Simulation summary

Task: estimate the DFT (PBEsol) result for Fe4Cr (space group C2/m).
Answer: volume per atom 10.9 Å3/atom

Task: estimate the DFT (PBE) result for Na2CO3 (space group P63/mmc).
Answer: volume per atom 12.7 Å3/atom
When Na2CO3 (C2/m) is measured, the volume is 11.52 Å³/atom (diffraction).

Task: estimate the MACE-MPA-0 (machine-learned potential) result for L21 SnFeRu2.
Answer: volume per atom 15.2 Å3/atom
In experiments on it, the volume is 14.91 Å³/atom (diffraction).

Q: What does DFT (PBE) give for In8AsPSb6 (space group Imm2)?
A: The volume per atom is 34.3 Å3/atom.

Q: What does PW91 give for SiTeS (space group I212121)?
A: The volume per atom is 29.4 Å3/atom.

Q: What does DFT (PBEsol) give for ZnCd2S2Se (space group Imm2)?
A: The volume per atom is 23.9 Å3/atom.

Q: What does PET-OMAD-S (machine-learned potential) give for In2Te2S (space group Cm)?
A: The volume per atom is 31.6 Å3/atom.

Task: estimate the SevenNet-l3i5 (machine-learned potential) result for AgKSiO3 (space group C2/c) (remark: doubtful: it relaxed to a cell whose proportions differ from the given one's by over 8%).
Answer: volume per atom 15.6 Å3/atom

Q: What does DFT (PBEsol) give for MoNb (space group P2/m)?
A: The volume per atom is 16.3 Å3/atom.

Task: estimate the SevenNet-l3i5 (machine-learned potential) result for RhNiAl2 (space group P4/mmm).
Answer: volume per atom 13.0 Å3/atom

Task: estimate the DFT (PBE) result for Cd4Hg4SSeTe6 (space group Pmm2).
Answer: volume per atom 34.5 Å3/atom

Task: estimate the DFT (PBE) result for rock-salt AlAs (space group Fm-3m).
Answer: volume per atom 18.6 Å3/atom
When AlAs (F-43m) is measured, the volume is 22.67 Å³/atom (diffraction).